Computed values

Q: What does PET-OMAD-S (machine-learned potential) give for RuTaN in P4/nmm, tetragonal?
A: The K_0 is 302 GPa.

Task: estimate the PBEsol result for chalcopyrite ZnSiAs2.
Answer: K_0 75 GPa

Q: What does PBEsol give for A15 V3Ir in Pm-3n?
A: The K_0 is 261 GPa.

Task: estimate the PET-OMAD-S (machine-learned potential) result for ScNi2In in Fm-3m.
Answer: K_0 128 GPa

Q: What does r2SCAN give for WMoSi4 in Cmmm?
A: The K_0 is 226 GPa.

Q: What does PBEsol give for B2 AgMg?
A: The K_0 is 73 GPa.
Measurements on it find a bulk modulus of 68.6 GPa (beta', single crystal, 77 K, from single-crystal elastic constants).

Task: estimate the PBEsol result for MoTaC2 in P-3m1, trigonal.
Answer: K_0 335 GPa

Q: What does PBEsol give for Be2Ge in Fm-3m, cubic?
A: The K_0 is 98 GPa.

Task: estimate the PBEsol result for cubic GaP (-0.75% biaxial strain parallel to (001)).
Answer: K_0 88 GPa
Experiment gives unstrained GaP (F-43m) a bulk modulus of 88.7 GPa.

Task: estimate the PBE result for CsCl-type AlRu.
Answer: K_0 204 GPa
When it is measured, the bulk modulus is 208 GPa.

Task: estimate the PET-OMAD-S (machine-learned potential) result for B3As2Sb in I-4m2, tetragonal.
Answer: K_0 120 GPa

Q: What does PET-MAD-S 1.6 (machine-learned potential) give for Ga2Li in Fm-3m, cubic?
A: The K_0 is 40 GPa.